1. ScIn2GaN4 (C2/m): PBEsol cell volume per atom 11.5 Å3/atom
2. CaCdF2Cl2 (P2/m): HSE06+D3(BJ) (remark: doubtful: this method may have relaxed the cell to another structure than the given one) cell volume per atom 19.7 Å3/atom
3. Ti3GeO8 (P-4m2): r2SCAN cell volume per atom 23.4 Å3/atom
4. Rb2Na2HgP2 (R-3m): r2SCAN cell volume per atom 33.3 Å3/atom
5. Cu2Sb-type MnAlGe (P4/nmm), [001] axis strained uniaxially by +1%: r²SCAN+rVV10 cell volume per atom 14.8 Å3/atom [experiment: unstrained MnAlGe (P4/nmm): volume = 15.15 Å³/atom (diffraction)]
6. VHfTaC3 (Imm2): MS-B86bl cell volume per atom 10.9 Å3/atom
7. Sn2SSe3 (C2/m): PET-MAD-S 1.6+D3(BJ) (machine-learned potential) cell volume per atom 25.4 Å3/atom
8. LiOsCl6 (P-1): PBEsol cell volume per atom 21.7 Å3/atom
9. Ca3AlO (Pm-3m), [110] axis strained uniaxially by -0.5%: HSE03 (remark: doubtful: the k-mesh, or the interpolation on it, may be too coarse) cell volume per atom 22.6 Å3/atom
10. B3As2Sb (I-4m2): r2SCAN cell volume per atom 15.1 Å3/atom
11. GaInNAs (Pmn21), -3% biaxial strain in the (001) plane: HSE06 cell volume per atom 18.2 Å3/atom
12. Mn5Mo (C2/m): r²SCAN+rVV10 (remark: doubtful) cell volume per atom 14.4 Å3/atom
13. Ca3Mn2O5 (Immm): PET-OMat-S (machine-learned potential) cell volume per atom 12.9 Å3/atom
14. GaPSiSe (P3m1): rev-vdW-DF2 cell volume per atom 22.6 Å3/atom
15. Cd2HgSeS2 (Imm2): HSE06 cell volume per atom 26.8 Å3/atom
16. Ti4CN3 (Cmmm): r2SCAN cell volume per atom 9.6 Å3/atom